First-principles data

formula & space group & case & experimental value & functional & remark & result \\
\hline
ZrMoSe$_{3}$Te & P3m1 & - & - & rVV10 & - & density of states N(E) averaged over approximately E$_{F}$ ± 0.4 eV 0.468 states/eV per atom \\
Ti$_{3}$MoAl$_{2}$ & P$\bar{3}$m1 & neutral antisite molybdenum on the aluminum sublattice (Mo$_{Al}$), 54 atoms/cell & - & r2SCAN+SOC & - & density of states N(E) averaged over approximately E$_{F}$ ± 0.4 eV 0.526 states/eV per atom \\
Ru$_{4}$BeSn$_{7}$ & Cm & near configuration & - & TM & doubtful: it includes the strain energy of another functional's geometry & pair interaction energy (negative = attractive) -0.270 eV \\
ordered BeZnS$_{1.6}$Te$_{0.4}$ & Cm & gold replacing zinc (Au$_{Zn}$) (site 3 of 5), on 1 of 10 sublattice sites & - & r2SCAN+D4 & - & substitutional energy 2.31 eV \\
Sc2O & I41/amd & (101) surface, 11.9 Å film & - & HSE12s & - & density of states N(E) averaged over approximately E$_{F}$ ± 0.2 eV 0.604 states/eV per atom \\
rhombohedral dibismuth triselenide & - & beryllium replacing bismuth (Be$_{Bi}$), on 1 of 14 sublattice sites & - & PBEsol+D3(BJ) & doubtful: it includes the strain energy of another functional's geometry & substitutional energy 0.87 eV \\
CsK$_{2}$Cl$_{3}$ & Immm & (010) surface plane, t$_{film}$ = 13.1 Å & - & r²SCAN & - & ionization potential (IP) 6.27 eV \\
La$_{2}$Mn$_{2}$CGe$_{2}$ & C2/m & - & - & r2SCAN+rVV10 & - & density of states N(E) averaged over approximately E$_{F}$ ± 0.4 eV 0.871 states/eV per atom \\
Ti$_{5}$Fe$_{4}$Rh & P4/mmm & - & - & r²SCAN & doubtful & polycrystalline transverse sound velocity 3.187 km/s; Θ$_{D}$ (elastic) 434.3 K \\
Rb$_{2}$AgVSe$_{4}$ & Fddd & (100) surface plane, t$_{film}$ = 4.4 Å & - & PBEsol & - & specific surface energy 0.74 J/m2 \\
CdZn2O3 & Cc & (010) surface, 10.1 Å film & - & HSE06 & - & mean NN distance 1.964 Å; slab thickness d between the centres of the outermost atoms 8.403 Å; shortest interatomic distance 1.856 Å \\
paramelaconite (Cu$_{4}$O$_{3}$) & - & - & ordered moment 0.46 μB (single crystal, for Cu, single-crystal neutron diffraction) & HSE12 & - & largest atomic spin magnetic moment 0.758 μ_B \\
NbWMo$_{2}$ & P4/mmm & neutral antisite molybdenum on the tungsten sublattice (Mo$_{W}$), 32-site supercell, all Δμ = 0 relative to the elemental phases & - & r²SCAN & - & formation enthalpy 0.05 eV \\
AuAlSeS & Cm & - & - & HISS & doubtful & CBM effective mass 0.30 m_0 \\
Ti4AgZn & - & (110) film, about 8 Å thick, with Li for the outermost Ag & - & PBEsol & - & net magnetic moment μ 0.35 Bohr magnetons per atom \\
CaRu$_{2}$CP & Cmcm & (100) surface plane, t$_{film}$ = 7.5 Å & - & mBEEF & - & E$_{vac}$ − E$_{F}$ 4.03 eV \\